DFT results

crystal & space group & system & functional & remark & result & measured \\
\hline
Ni6PtMn & No. 225 & - & DFT-PBE & doubtful & spin polarization P close to the Fermi level -46.81 % & - \\
CuInO2 (copper indium oxide) & No. 156 & - & PBE+U & - & average DOS within approximately ±0.2 eV of the Fermi level 0.366 states/eV per atom; Fermi-surface average of vF 1.967 10⁵ m/s & - \\
Hf2BiKO6 & No. 38 & (001)-plane biaxial strain: +0.8% & PET-OMAD-S (machine-learned potential) & - & V/N 14.1 Å³ per atom & - \\
AlGaInAs3 & No. 8 & - & DFT-PBEsol & - & shortest bond length from As to its first coordination sphere 2.449 Å; longest As bond length in the first coordination shell 2.636 Å & - \\
GaS (gallium(II) sulfide) & No. 166 & -2% axial strain in the [1-100] direction & DFT (LDA) & - & V/N 20.6 Å³ per atom & unstrained GaS (P63/mmc): volume = 21.57 Å³/atom (diffraction) \\
Na6GeWO8 & No. 3 & - & DFT-PBEsol & - & mass per unit volume 4.607 g/cm3; mean NN distance 2.009 Å; unit-cell edge length a 5.309 Å; unit-cell edge length b 6.573 Å; c 5.687 Å; conventional unit cell angle β 108.4 degrees & - \\
NiPdSi2 & No. 26 & - & PW91 & - & average DOS within approximately ±0.2 eV of the Fermi level 0.261 states/eV per atom & - \\
HfSnGe2O8 & I-4 & - & mBJ & - & conduction-band effective mass 0.39 m₀ & - \\
WTaN2 & No. 156 & (0001)-plane biaxial strain: +0.8% & DFT-PBE & - & average DOS within approximately ±0.2 eV of the Fermi level 0.619 states/eV per atom; E(ε) − E(0) 1.289 meV per atom; half-trace of the in-plane stress tensor (compression negative) 2.175 GPa & - \\
CdMgS2 & P3m1 & - & DFT-PBE & - & lowest q = 0 optical phonon frequency ν_opt (minus sign if imaginary) 64.58 1/cm & - \\
SnGe3 & No. 156 & +1.2% axial strain in the [0001] direction & PET-OMAD-S (machine-learned potential) & - & V/N 25.8 Å³ per atom & - \\
Zr2RuN3 & No. 164 & - & PET-OMAD-S (machine-learned potential) & - & V/N 10.9 Å³ per atom & - \\
ZnSnS2 & No. 187 & - & DFT-PBEsol & doubtful: it includes the strain energy of another functional's geometry & ΔEf -0.42 eV/atom & - \\
In2SeS & No. 164 & - & PBE+D3 & - & calculated VBM–CBM gap 0.42 eV & - \\
NbRuTiN3 & No. 156 & - & PET-OMat-S (machine-learned potential) & - & V/N 10.2 Å³ per atom & - \\
hcp hafnium & No. 194 & - & WC & - & average DOS within approximately ±0.2 eV of the Fermi level 0.822 states/eV per atom; Fermi-surface average of vF 3.762 10⁵ m/s & - \\